Simulation summary

CsCl-type TiRu, +2.4% axial strain in the [110] direction / r²SCAN (remark: without LO-TO splitting) / highest optical phonon frequency at Γ: 235 1/cm
zinc-blende ZnS / GGA-PBE / static dielectric constant κ: 9.4; vs measured: static permittivity = 8.32 (sphalerite, single crystal, clamped (constant strain))
YScAl2O6 (space group P-3m1), in the YLuAl2O6 lattice / GGA-PBE / direction-averaged hole mass mh (harmonic mean): 1.183 m_e
CuGaAl (space group F-43m) / SevenNet-l3i5 (machine-learned potential) / ΔHf: -0.17 eV atom⁻¹
Si2GeSb4 (space group P2_1/m) / r²SCAN / volumetric mass density: 4.478 g/cm3 / mean nearest-neighbour (NN) spacing: 2.638 Å / cell parameter a: 11.00 Å / unit-cell edge length b: 4.083 Å / c-axis length: 11.11 Å / conventional unit-cell parameter β: 113.7 °
alpha-silver orthovanadate, (001) biaxial strain, ε = -2.25% / GGA-PBEsol (remark: doubtful) / mean electronic dielectric constant ε∞: 7.273 / directionally averaged long-wavelength refractive index: 2.697
LiYAgP2 (space group Pmmm) / optB88-vdW / mean density of states in a window of roughly ±0.2 eV centred on EF: 0.378 states/eV per atom
Ag5CuSn2 (space group Pmm2), (001) biaxial strain, ε = -1.5% / MACE-MPA-0 (machine-learned potential) / V/N: 18.4 A^3/atom
WC-type molybdenum phosphide / SevenNet-l3i5 (machine-learned potential) / lowest q = 0 optical phonon frequency ν_opt (minus sign if imaginary): 331.9 1/cm
Sn2HfTiO6 (space group Amm2), +1.2% axial strain in the [001] direction / GGA-PBEsol / V/N: 13.4 A^3/atom
Sn2S3Se (space group Cm), +1.2% biaxial strain in the (100) plane / BLYP+D3(BJ) (remark: doubtful) / direction-averaged hole mass mh (harmonic mean): 0.998 m_e
zinc-blende indium bismuthide / vdW-DF2 / ΔHf: -0.03 eV atom⁻¹
PrOCl (praseodymium oxychloride) (space group P4/nmm), (001) biaxial strain, ε = +3% / r²SCAN / largest local spin magnetic moment μ_spin: 1.849 μB
Y2Sc3AlN6 (space group Cm) / PET-OMAD-S (machine-learned potential) / V/N: 12.0 A^3/atom
Pb3CdSeTe3 (space group Pmmm), -3.6% uniaxial strain along [010] / GGA-PBEsol / cell parameter a: 4.434 Å / unit-cell edge length b: 6.078 Å / c-axis length: 8.789 Å / volumetric mass density: 8.382 g/cm3 / mean nearest-neighbour (NN) spacing: 3.033 Å / minimum distance from Pb to its nearest neighbors: 3.039 Å
CoNi2Cu (space group P2/m), -3.6% biaxial strain in the (010) plane / GGA-PBEsol / cell parameter a: 4.142 Å / unit-cell edge length b: 2.519 Å / c-axis length: 4.161 Å / volumetric mass density: 9.798 g/cm3 / mean nearest-neighbour (NN) spacing: 2.364 Å / minimum distance from Ni to its nearest neighbors: 2.364 Å
ordered Ga0.75Al0.25As (space group Amm2), sheared by +4.5% between the [100] and [010] axes / MACE-MPA-0 (machine-learned potential) / strain energy: 3.033 meV/atom / shear stress: 0.907 GPa
Mn2CoFeGe2 (space group P-6m2) / MACE-MPA-0 (machine-learned potential) / Hill-averaged shear modulus GH: 55.46 GPa / Young's modulus (Voigt–Reuss–Hill average): 146.1 GPa / elastic constant C11: 276.2 GPa / elastic constant C12: 133.0 GPa / elastic constant C13: 55.71 GPa / elastic constant C33: 197.0 GPa
SnO (tin monoxide) (space group Fm-3m) / optB88-vdW / B0: 89 GPa; vs measured: SnO (P4/nmm): bulk modulus = 35 GPa (powder, energy-dispersive X-ray diffraction under pressure)
2H-tungsten diselenide (space group P6_3/mmc), (0001) biaxial strain, ε = -3% / GGA-PBEsol / calculated Eg: 0.81 eV; vs measured: unstrained WSe2 (P63/mmc): band gap = 1.21 eV (indirect, bulk)
Ga2AlAs3 (space group Imm2), +4.5% biaxial strain in the (001) plane / GLLB-SC / direction-averaged hole mass mh (harmonic mean): 0.115 m_e
hexagonal close-packed nickel / GGA-PBEsol (remark: doubtful) / magnetization M: 0.62 μ_B/atom; vs measured: Ni (Fm-3m): saturation moment per atom = 0.606 μB (at absolute zero)
tetragonal tungsten disilicide, [001] axis strained by +2%, remaining dimensions unchanged / LDA (VWN) / mean density of states in a window of roughly ±0.2 eV centred on EF: 0.107 states/eV per atom
CoNi3Ge2Si2 (space group Pm) / r²SCAN / V/N: 12.5 A^3/atom
kutnohorite CaMnC2O6, in the CaMgC2O6 lattice / r²SCAN / magnetization M: 0.50 μ_B/atom
In2GaAlO4 (space group P-31m), -1% biaxial strain in the (0001) plane / GGA-PBE / strain energy: 2.994 meV/atom / average of the two in-plane principal stresses (tension taken as positive): -3.526 GPa
Pt2NiCu (space group P-6m2) / LDA (VWN) / mean density of states in a window of roughly ±0.2 eV centred on EF: 1.398 states/eV per atom / average Fermi velocity: 2.654 10⁵ m/s / spin polarisation of the electronic states near the Fermi level: -64.84 % / largest local spin magnetic moment μ_spin: 0.794 μB
beta-tin-type indium antimonide, (001) plane strained biaxially by +1.6%, remaining dimensions unchanged / r²SCAN / mean density of states in a window of roughly ±0.2 eV centred on EF: 0.403 states/eV per atom / average Fermi velocity: 12.21 10⁵ m/s / average of the two in-plane principal stresses (tension taken as positive): 2.039 GPa
CrMnO4 (space group Cmmm), -2.25% uniaxial strain along [100] / PET-OMat-S (machine-learned potential) / strain energy: 6.283 meV/atom / σ_uniaxial (tensile > 0): -9.276 GPa
TiSiC2 (space group P3m1), (0001) biaxial strain, ε = +1% / GGA-PBEsol / strain energy: 2.557 meV/atom / average of the two in-plane principal stresses (tension taken as positive): 3.654 GPa
In5Al2N7 (space group R-3m) / RPBE (remark: doubtful: it includes the strain energy of another functional's geometry) / ΔHf: 0.02 eV atom⁻¹
Mg4As2S (space group P3m1), P3m1 ordering, 25% unlike pairs / GGA-PBEsol / calculated Eg: 0.00 eV